First-principles data

orthorhombic AuAlHf₂O₆ (Pmm2, no. 25), pressure: 5 GPa
functional: LAK
computed smallest direct gap: 1.225 eV

hexagonal CaGa₂P₂ (P6₃/mmc, no. 194)
functional: PBE+D3
remark: doubtful: the gap is so narrow that the bands may be crossed or inverted
computed smallest direct gap: 0.770 eV

cubic Lu₂CdS₄ (Fd3̄m, no. 227), (001)-plane biaxial strain: +0.8%
functional: HSE06@PBE
computed smallest direct gap: 2.150 eV
experiment: unstrained Lu2CdS4 (Fd-3m): band gap = 2.5 eV (powder, 300 K, optical)

orthorhombic Mg₃ZnO₄ (Cmmm, no. 65), +2.4% biaxial strain parallel to (001), zero out-of-plane strain
functional: HSE06+D3(BJ)-ATM
computed smallest direct gap: 4.926 eV

Sc2BiAl3O9 (Cmmm), on the lattice of Sc2YAl3O9
functional: PBE
computed smallest direct gap: 2.100 eV

monoclinic Sc₃AlN₄ (C2/m, no. 12)
functional: HSE03
computed smallest direct gap: 2.244 eV

B4 MgO, (112̄0)-plane biaxial strain: +3%
functional: SCAN
computed smallest direct gap: 4.101 eV
experiment: unstrained MgO (magnesia, Fm-3m): band gap = 7.8 eV

GeSi2N4 (Pm), +1.5% shear strain between [010] and [100]
functional: HSE06@PBE
computed smallest direct gap: 5.164 eV

Li6InAuS4 (R-3)
functional: HSE06@PBE
computed smallest direct gap: 2.119 eV

GaAl2Sb3 (P3m1), -1.2% uniaxial strain along [0001]
functional: GW (G0W0 from PBE)
computed smallest direct gap: 0.711 eV

trigonal InGa₃Se₃S (P3m1, no. 156)
functional: GW (G0W0 from PBEsol)
computed smallest direct gap: 1.501 eV

rhombohedral Ga₅P₄As (R3m, no. 160)
functional: PBE
computed smallest direct gap: 1.094 eV
experiment: GaP0.8As0.2 (alloy, F-43m): smallest direct gap = 2.44 eV (polycrystal, 1e+17 carriers per cm³, 300 K, electroreflectance)

orthorhombic TiSnGe₂O₈ (Cmmm, no. 65)
functional: HSE06
computed smallest direct gap: 3.769 eV

cubic perovskite PbTiO₃
functional: LDA
computed smallest direct gap: 1.560 eV

tetragonal Rb₂InGaSe₄ (I4̄2m, no. 121)
functional: LDA
computed smallest direct gap: 1.919 eV

hexagonal PbHgSeTe (P6₃mc, no. 186), (0001)-plane biaxial strain: +1.6%
functional: HSE06
computed smallest direct gap: 0.901 eV